First-principles data

SnO2 (P3221) / PBEsol / average volume per atom 16.7 Å³ per atom; vs expt.: SnO2 (P42/mnm): volume = 11.91 Å³/atom (diffraction)
MnFeNiO4 (Imma, No. 74) / PBE+U / average volume per atom 10.8 Å³ per atom
Ag3Au3Sb2 (R3m, No. 160) / PBEsol / average volume per atom 19.0 Å³ per atom
BaSrHf2O6 (P4/mmm, No. 123) / PBE / average volume per atom 14.7 Å³ per atom
PbMgSSe (Pmm2, No. 25) / PBEsol / average volume per atom 24.9 Å³ per atom
demicheleite-(Br) (BiSBr), -3% (100) biaxial strain / PET-OMAD-S+D3(BJ) (machine-learned potential) / average volume per atom 24.0 Å³ per atom; vs expt.: unstrained BiSBr (Pnma): volume = 26.00 Å³/atom (diffraction)
LaNi2Zn (P63/mmc) / MACE-MPA-0 (machine-learned potential) / average volume per atom 16.6 Å³ per atom
BiSb3SeTe5 (R3m, No. 160) / PBE+D3(BJ) / average volume per atom 31.0 Å³ per atom
HfTiO4 (Pmmn, No. 59), at a pressure of 5 GPa / CHGNet 0.3.0 (machine-learned potential) / average volume per atom 10.5 Å³ per atom
Mo2Se3Te (Imm2, No. 44), +0.75% (010) biaxial strain / PET-MAD-S 1.6+D3(BJ) (machine-learned potential) / average volume per atom 22.1 Å³ per atom
NiMn (R-3m, No. 166), -1.5% (0001) biaxial strain / MEAM (force field) / average volume per atom 11.5 Å³ per atom; vs expt.: unstrained NiMn (P4/mmm): volume = 11.89 Å³/atom (diffraction)
MoC2 (P6_222, No. 180) / PBE / average volume per atom 8.8 Å³ per atom